Simulation summary

B3LYP gives Si28C3O (space group I-43m) (spin polarisation off) an average volume per atom of 18 Å^3/atom.
r²SCAN+rVV10 predicts that Mg4VN4 (space group P-1) has a net magnetic moment μ of 0.0 Bohr magnetons per atom.
r²SCAN predicts that Sr5Ga6O14 (space group P21/c) has a shear modulus G of 37 GPa and a Young's modulus E of 100 GPa.
HSE06+D3 predicts that ZnGaPS (space group Pmm2) has a theoretical minimum vertical gap between the valence and conduction bands of 1.86 eV, a theoretical band gap including spin-orbit coupling of 1.75 eV, a mass density of 4.19 g/cm^3 and a formation energy with respect to competing phases of 97 meV per atom.
r²SCAN+rVV10 predicts that CaRhTeO6 (space group P312) has a shear modulus G of 57 GPa and a Young's modulus E of 146 GPa.
r²SCANh predicts that Tl4PbTe3 (space group I4/mcm) has a theoretical minimum vertical gap between the valence and conduction bands of 0.75 eV, a mass density of 8.75 g/cm^3 and a formation energy with respect to competing phases of -14 meV per atom. In experiments on it, the band gap is 0.19 eV (tetragonal, single crystal, ellipsometry / UV-vis diffuse reflectance) and the density is 9.161 g/cm³ (tetragonal, calculated from measured lattice parameters, X-ray).
HSE06 gives Ca2CdAs2 (space group Cm) a theoretical minimum vertical gap between the valence and conduction bands of 1.43 eV and a theoretical band gap including spin-orbit coupling of 1.34 eV. In the lab, it shows a band gap of 1.0 eV (UV/vis absorption).
r²SCAN gives a (100)-oriented spinel Ni3O4 surface a work function of 5.5 eV.
the study of adsorption in HSE06 (starting from r²SCAN's structures) gives the (001) surface of ScTa4C4 (space group I4/m) a ΔE_O* (HSE06) of -1.824 eV.
the study of a defect (r²SCAN, against HSE06's band edges) predicts that Li_Be in Be2Si2As3P (space group C2) has a defect formation energy at mid-gap under the most favorable growth conditions of 0.84 eV.
r²SCAN+rVV10 predicts that LaAg3Sn2 (space group P6/mmm) has an average volume per atom of 23 Å^3/atom.
r²SCAN predicts that Ti6Sn2N (space group P-3m1) (no spin) has an E_form of -0.8 eV atom⁻¹.